Simulation summary

KFeSe₂ (C2/c, No. 15) by GGA-PBE => largest spin moment on one atom 2.691 μB; vs measured: ordered moment 3 μB (for Fe, moment perpendicular to chain)
In2AlGaO6 (R3), neutral Ga vacancy, 40-atom cell, from the pure elements by PBEsol+D3 (remark: doubtful: it includes the strain energy of another functional's geometry) => formation energy 9.15 eV
rutile-type MgF₂, sulfur incorporated on the fluorine sublattice, biaxial ε_∥ = +1.5% on (001), doping level 1/16 by SevenNet-0 (machine-learned potential) => substitution energy 6.33 eV
ZrCS (010) (C2/m, No. 12), thickness t = 7.2 Å by GGA-PBE => surface energy 1.22 J/m2
PtAl (P4/mmm), (110) surface, 9.1 Å film by GGA-PBE => work function 4.79 eV
ilmenite-type CaSnO₃ by GGA-PBEsol => volume 13.3 Å³/atom; vs measured: volume 13.29 Å³/atom (diffraction)
cubic BaSnO₃, nickel incorporated on the tin sublattice, on 1 of 7 sublattice sites by GGA-PBE (remark: doubtful: it includes the strain energy of another functional's geometry) => substitution energy 3.83 eV
CuPt-ordered In₀.₅Al₀.₅P, tin incorporated on the indium sublattice, on 1 of 7 sublattice sites by PET-OMat-S (machine-learned potential) => substitution energy 0.57 eV
WMoSe₂Te₂ (P3m1, No. 156) by rev-vdW-DF2 => lattice constant a 3.418 Å, lattice constant c 13.52 Å
IrRhAl₂ (110) (P4/mmm, No. 123), thickness t = 6.3 Å by r2SCAN meta-GGA => work function 4.93 eV
KZnBi (P4/nmm), neutral Zn vacancy, 24-atom cell, from the pure elements by PET-OMAD-S (machine-learned potential) => formation energy 0.77 eV
rutile MoO2 (P42/mnm) by GGA-PBEsol => density of states within about 0.2 eV of the Fermi level 0.524 states/eV per atom, spin polarisation near the Fermi level 32.26 %, largest spin moment on one atom 1.029 μB
ordered PbTe₀.₅S₀.₅ (11-20) (R-3m, No. 166), thickness t = 8.7 Å by GGA-PBEsol => mean distance to the nearest neighbour 2.812 Å, distance between the film's outermost nuclei 6.812 Å, shortest distance between two atoms 2.733 Å
B11 TiAg (P4/nmm), (100) surface, 5.7 Å film by EAM (force field) => surface energy 1.30 J/m2
NiSiAs (F-43m), (110) surface, 3.9 Å film by revPBE => work function 4.49 eV
CoPtPdNi (110) (P4mm, No. 99), thickness t = 3.8 Å by PET-OMat-S (machine-learned potential) => surface energy 1.92 J/m2